Simulation summary

With PW91, we obtain for the (11-20) surface of Cd5S4Se [R3m] (6.2 Å film) an ionization potential of 5.7 eV.

Calculations on a sheet of Bi2InSbTe6 [Cm] (2 layers) with hybrid DFT (HSE06) (remark: doubtful) yield an ionization potential of 5.1 eV.

Calculations on the (11-20) surface of MgZn2O3 [P3m1] (9.7 Å film) with HSE06@PBE yield an ionization potential of 7.1 eV.

With PBE+D3(BJ), we obtain for an atomically thin sheet of rhombohedral WSSe [R3m, No. 160] (3 layers) (remark: doubtful) an ionization potential of 3.8 eV.

With DFT-PBEsol, we obtain for an atomically thin sheet of trigonal HfSSe [P-3m1, No. 164] (4 layers) an ionization potential of 5.9 eV.

With DFT (r2SCAN), we obtain for the (010) surface of InAl2P3 [Imm2] (5.9 Å film) an ionization potential of 5.8 eV.

With hybrid DFT (HSE06), we obtain for the (110) face of coloradoite (HgTe) (11.7 Å film) an ionization potential of 5.3 eV. In experiments on HgTe (F-43m), the ionisation energy is 5.5 eV (photoelectric threshold).

With DFT-PBE, we obtain for a (110) film of BP (about 11 Å thick) an ionization potential of 5.6 eV.

With PBE+D4, we obtain for the cubic ZnSe (110) surface (8.0 Å film) an ionization potential of 5.7 eV. As measured, it has an ionisation energy of 6.82 eV ((110) face).

With HSE03, we obtain for the (010) surface of Sb4Se3Te3 [C2/m] (8.3 Å film) an ionization potential of 5.4 eV.

With HSE06@PBE, we obtain for the trigonal ordered Cd0.5Zn0.5Te (11-20) surface [P3m1, No. 156] (4.5 Å film) an ionization potential of 6.1 eV.

With DFT-PBEsol, we obtain for the orthorhombic Ga2AlPAs2 (010) surface [Imm2, No. 44] (17.8 Å film) an ionization potential of 5.2 eV.

With DFT-PBE, we obtain for the (11-20) surface of SrCaSTe [R3m] (6.6 Å film) an ionization potential of 4.0 eV.

Calculations on the beta-CsCl (110) surface (12.5 Å film) with DFT-PBE yield an ionization potential of 5.4 eV. Experiment gives CsCl (Pm-3m) an ionisation energy of 7.71 eV (photoelectric threshold).

Calculations on the zinc blende ZnTe (110) surface (10.9 Å film) with r2SCAN+D4 yield an ionization potential of 5.4 eV. When it is measured, the ionisation energy is 5.76 eV ((110) face).

With DFT-PBEsol, we obtain for the monoclinic ordered Ge0.4Si0.6 (001) surface [C2/m, No. 12] (5.3 Å film, hydrogen-capped) an ionization potential of 5.2 eV.

Calculations on the chalcopyrite ZnSnP2 (110) surface (6.0 Å film) with DFT-PBEsol yield an ionization potential of 5.2 eV. Experimentally, ZnSnP2 (I-42d) has an ionisation energy of 5.2 eV.

Calculations on the orthorhombic K2Se3 (110) surface [Cmc21, No. 36] (17.9 Å film) with HSE06@PBE yield an ionization potential of 4.8 eV.

Calculations on the rhombohedral CaHfO2F2 (11-20) surface [R3m, No. 160] (7.4 Å film) with HSE06@PBE yield an ionization potential of 6.9 eV.

Calculations on an atomically thin sheet of tetradymite-type Bi2Se2Te (2 layers) with DFT-PBE yield an ionization potential of 5.5 eV.

With r2SCAN+D3(BJ), we obtain for a sheet of SnSSe [P63mc] (1 layer) (remark: doubtful) an ionization potential of 6.6 eV.

Calculations on the β-Sn3N4 (0001) surface (6.9 Å film) with DFT-PBE yield an ionization potential of 5.8 eV. As measured, Sn3N4 (Fd-3m) has an ionisation energy of 5.9 eV (film).

Calculations on the (11-20) surface of LaAgO2 [P63/mmc] (9.6 Å film) with PBE+D3(BJ) yield an ionization potential of 3.9 eV.

Calculations on the tetragonal ordered Ga0.2Al0.8P (100) surface [I-4, No. 82] (13.0 Å film) with MS2 yield an ionization potential of 5.7 eV.